Within DFT (PBE), Ca2PtZn (Amm2) (-0.8% uniaxial strain along [010]) is found to have a volume of 24.8 A^3/atom.
A7 Sb (-2% biaxial strain in the (10-10) plane) was studied in vdW-DF-C09, where its strain energy per atom equals 4.900 meV/atom and its average in-plane stress (tensile positive) equals -1.397 GPa.
Within DFT (PBEsol), HfTiSi2 (R-3m) is found to have a volume of 17.1 A^3/atom.
Within DFT-LDA, orthorhombic AlNbO4 (Cmmm, no. 65) (remark: without LO-TO splitting) is found to have a highest phonon wavenumber at q = 0 (without LO–TO splitting) of 838 cm-1.
ZrCuSiAs-type LaMnAsO (at 4 GPa) was studied in DFT (r2SCAN), where its computed Eg equals 0.97 eV. Experimentally, LaMnAsO (tetragonal, P4/nmm) at ambient pressure has a band gap of 1.07 eV (ceramic, DC resistivity).
Within HSE06@PBE, sinoite (Si2N2O) (+1% uniaxial strain along [100]) is found to have a computed Eg of 6.31 eV.
HfSnS2Se2 (P3m1) (+2% biaxial strain in the (0001) plane) was studied in optB88-vdW, where its volume equals 25.5 A^3/atom.
Within SevenNet-0 (machine-learned potential), tetragonal SrCa6Pb (P4/mmm, no. 123) is found to have a volume of 39.1 A^3/atom.